DFT results

| Compound | Space group | Case | Theory | Remark | Result | lab value |
|---|---|---|---|---|---|---|
| InAlAsSb | R3m | - | DFT (PBE) | - | calculated band gap 0.00 eV | - |
| beta-GaSe | - | two-dimensional structure, 2 layers | GLLB-SC | - | calculated band gap 2.52 eV | GaSe (P63/mmc): band gap = 3.5 eV (film, doped, 1 layer, 77 K, scanning tunnelling spectroscopy) |
| Ga5P3As2 | R3m | - | DFT (PBEsol) | without LO-TO splitting | highest zone-center phonon 371 cm-1 | - |
| Ga2PAs | C2/m | - | PET-OMat-S+D3(BJ) (machine-learned potential) | - | volume 21.8 Å³/atom | - |
| beta-HgS | - | - | DFT (LDA) | - | lattice constant a 5.836 Å; density 7.774 g/cm³; mean distance to the nearest neighbour 2.527 Å; mean distance from S to its 4 nearest neighbours 2.527 Å | a = 5.84 Å (β, zincblende, 298 K), density = 7730 kg/m³ (β, 298 K) |
| Ta2Nb3N5 | C2 | (100) slab, 20.7 Å film | DFT (PBE) | - | surface energy 3.02 J/m2 | - |
| Sb4Se3Te3 | P-1 | neutral V_Sb center (next to 2 Se and 4 Te), 30-atom cell, from the pure elements | r2SCAN+D3(BJ) | doubtful: it includes the strain energy of another functional's geometry | formation energy 1.19 eV | - |
| hexagonal Laves phase HfAl2 | - | neutral Hf_Al center (site 1 of 2), 36-atom cell | DFT (PBE) | - | density of states within about 0.4 eV of the Fermi level 0.490 states/eV per atom | - |
| MgSnAs2 | R3m | Ge substituting for As (next to 3 Mg and 1 Sn), 1 in 14 | PET-OMAD-S (machine-learned potential) | - | substitution energy 1.66 eV | - |
| GeBi3SbTe7 | P3m1 | neutral O_i center, 36-atom cell, from the pure elements | DFT (r2SCAN) | doubtful: it includes the strain energy of another functional's geometry | formation energy -0.54 eV | - |
| Au2InGa2 | P6_3/mmc | neutral B_i center, 30-atom cell, from the pure elements | PET-MAD-S 1.6 (machine-learned potential) | - | formation energy 2.46 eV | - |
| GaAlB2N4 | P3m1 | (11-20) slab, 7.2 Å film | PBE0@PBE | - | calculated smallest direct gap 4.062 eV | - |
| HfSi3O8 | C2/m | N_O center (site 1 of 3), 6.25% N | HSE06@PBE | - | calculated gap between filled and empty levels 3.377 eV; net spin moment of the cell 1 μB; largest spin moment on one atom 0.306 μB | - |
| CsCl-type LiPd | Pm-3m | - | DFT (r2SCAN) | - | density of states within about 0.2 eV of the Fermi level 0.282 states/eV per atom; mean Fermi velocity 8.669 10⁵ m/s | - |
| GaBP2 | R3m | neutral B vacancy, under +1.6% of biaxial strain in the (0001) plane ({111} on the underlying cubic axes), 28-atom cell | DFT (PBE) | - | mean outward shift of the defect site's first shell of neighbours 0.032 Å; largest shift of a host atom 0.536 Å | - |
| MoP | P-6m2 | - | DFT (LDA) | - | lattice constant a 3.197 Å; lattice constant c 3.163 Å; density 7.529 g/cm³; mean distance to the nearest neighbour 2.431 Å; shortest distance between two atoms 2.431 Å | a = 3.23, c = 3.2 Å (WC type), density = 7.34 g/cm³ |
| Fe2CoNi | P4/mmm | (110) slab, 6.2 Å film | DFT (PBE) | - | work function 4.79 eV | - |
| Sr4Zr3SnO12 | P4/m | - | DFT (LDA) | - | electron effective mass 0.49 m_e | - |
| orthorhombic Ca2Sn | - | (001) slab, 14.4 Å film | PBE+D3(BJ) | doubtful: it includes the strain energy of another functional's geometry | surface energy 1.16 J/m2 | - |
| Ti3Co3Ge2Si | P3 | neutral V_Ge center (next to 3 Co and 6 Ti), 27-atom cell | rev-vdW-DF2 | - | density of states within about 0.4 eV of the Fermi level 0.703 states/eV per atom | - |
| SnO2 | P6_3mc | two-dimensional structure, 2 layers | r2SCAN+D3(BJ) | doubtful | ionization potential 8.68 eV | SnO2 (P42/mnm): ionisation energy = 8.6 eV |
| Bi2O2Te | I4/mmm | (101) surface, 11.5 Å film | PBE+D3(BJ) | doubtful: it includes the strain energy of another functional's geometry | surface energy 0.70 J/m2 | - |
| CdI2-type HfSe2 | - | two-dimensional structure, 1 layer | rev-vdW-DF2 | - | ionization potential 5.65 eV | - |
| In2Au3Sb5 | R3m | (11-20) slab, 6.7 Å film | DFT (PBEsol) | - | work function 4.54 eV | - |
| HfTiN2 | P4/mmm | (110) slab, 6.6 Å film | DFT (PBE) | - | density of states within about 0.2 eV of the Fermi level 0.413 states/eV per atom | - |
| Pt2SeTe3 | Cm | (010) slab, 8.0 Å film | DFT (PBEsol) | - | surface energy 0.92 J/m2 | - |
| InGaO3 II | - | (10-10) slab, 11.5 Å film | DFT (PBE) | - | ionization potential 5.90 eV | - |
| chalcopyrite CuGaTe2 | - | (110) slab, 6.4 Å film | DFT (r2SCAN) | - | surface energy 0.36 J/m2 | - |
| Ge3Si3N8 | Pm | - | DFT (r2SCAN) | - | mean electronic relative permittivity 4.378; long-wavelength refractive index (mean over directions) 2.092 | - |
| orthorhombic tridymite (SiO2) | C222_1 | (110) slab, 4.4 Å film | DFT (PBE) | - | ionization potential 8.32 eV | SiO2 (amorphous): ionisation energy = 9.4 eV |
| W2MoTe2SSe3 | - | two-dimensional structure | PET-OMAD-S (machine-learned potential) | - | energy of mixing from W2MoS3Se3 and W2MoTe3Se3 as such sheets -2.121 meV/atom | - |
| C40 MoSi2 | - | (0001) slab, 6.6 Å film | DFT (LDA) | - | work function 4.64 eV | MoSi2 (I4/mmm): work function = 4.73 eV |